First-principles data

MgCdS2 in I-42d was studied in MACE-MPA-0 (machine-learned potential), where its incompressibility equals 53 GPa.
HfIr2NiSi4 in Pm was studied in PET-OMat-S (machine-learned potential), where its incompressibility equals 165 GPa.
Within LDA, cubic TaPt3 intermetallic in #221 is found to have an incompressibility of 306 GPa.
trigonal ordered Hf1.5Zr0.5NbN3 in #156 was studied in PET-MAD-S 1.6 (machine-learned potential), where its incompressibility equals 225 GPa.
cubic ordered Mg0.5Cd0.5Sc2Se4 in #216 was studied in PET-OMat-S (machine-learned potential), where its incompressibility equals 58 GPa.
Within MACE-MPA-0+D3(BJ) (machine-learned potential), tetragonal SrBaOSe in #123 is found to have an incompressibility of 48 GPa.
Within SevenNet-l3i5 (machine-learned potential), SnSiO4 in Cmmm is found to have an incompressibility of 216 GPa.
Within LDA, CsCl-type ZnTi is found to have an incompressibility of 140 GPa.
In experiments on HgS (P3221), the bulk modulus is 19.4 GPa (powder, high-pressure X-ray diffraction to 20 GPa). wurtzite HgS was studied in GGA-PBE, where its incompressibility equals 50 GPa.
Within PET-MAD-S 1.6 (machine-learned potential), Y4AlN5 in R-3m is found to have an incompressibility of 163 GPa.
LuScAl2O6 in P4/mmm was studied in MACE-MPA-0 (machine-learned potential), where its incompressibility equals 209 GPa.
Au2SO4 in Fddd was studied in PBE+D3(BJ), where its incompressibility equals 42 GPa.
Within SevenNet-l3i5 (machine-learned potential), trigonal ordered Mg0.25Cd0.5Zn0.25Te in #156 is found to have an incompressibility of 35 GPa.
When CdTe (phase not stated) is measured, the bulk modulus is 44.5 GPa (4 K, adiabatic). Within PET-MAD-S 1.6 (machine-learned potential), wurtzite CdTe is found to have an incompressibility of 38 GPa.
cubic titanium platinum silicide TiPtSi in #216 was studied in optB88-vdW, where its incompressibility equals 165 GPa.
As measured, FeF2 (P42/mnm) has a bulk modulus of 100 GPa. tetragonal iron fluoride FeF2 in #136 was studied in MACE-MPA-0 (machine-learned potential), where its incompressibility equals 104 GPa.
Within GFN1-xTB (tight binding), monoclinic ordered Pb3Mg0.5Zn0.5Se4 in #10 is found to have an incompressibility of 77 GPa.
Within SevenNet-l3i5 (machine-learned potential), GeHfO3 in Pm-3m is found to have an incompressibility of 171 GPa.
Within SevenNet-0 (machine-learned potential), orthorhombic BAl5As6 in #25 is found to have an incompressibility of 71 GPa.
monoclinic ordered Li2HgSi0.5Ge0.5O4 in #6 was studied in MACE-MPA-0 (machine-learned potential), where its incompressibility equals 72 GPa.
Within PET-OMAD-S (machine-learned potential), PbGe2C in P-6m2 is found to have an incompressibility of 68 GPa.
cubic Li2PtIn intermetallic in #216 was studied in GGA-PBE, where its incompressibility equals 72 GPa.
trigonal ordered W0.375Mo0.625N in #164 was studied in PET-OMat-S (machine-learned potential), where its incompressibility equals 361 GPa.
Within PET-MAD-S 1.6+D3(BJ) (machine-learned potential), 1T-SnSSe is found to have an incompressibility of 38 GPa.
rhombohedral hafnium tungsten carbide Hf4WC5 in #166 was studied in MACE-MPA-0 (machine-learned potential), where its incompressibility equals 312 GPa.
Within SevenNet-0 (machine-learned potential), orthorhombic hafnium cobalt nickel silicide Hf2CoNi3Si4 in #21 is found to have an incompressibility of 173 GPa.
Within SevenNet-0 (machine-learned potential), Hf4ZrW3C8 in Cm is found to have an incompressibility of 270 GPa.
Within GGA-PBE, cubic ordered Sn0.125Ge0.875 in #215 is found to have an incompressibility of 54 GPa.
Measurements on NbAs (I41md) find a bulk modulus of 180 GPa (tetragonal, high-pressure XRD). Within GGA-PBE, tetragonal niobium arsenide NbAs in #109 is found to have an incompressibility of 159 GPa.
trigonal ordered Sn0.5Ge0.5 in #164 was studied in PET-MAD-S 1.6 (machine-learned potential), where its incompressibility equals 47 GPa.
L12 Pt3Fe in Pm-3m was studied in EAM (force field) (remark: not the ground state), where its incompressibility equals 275 GPa.
Within PET-OMAD-S (machine-learned potential), monoclinic tantalum tungsten molybdenum phosphide TaW2MoP4 in #8 is found to have an incompressibility of 224 GPa.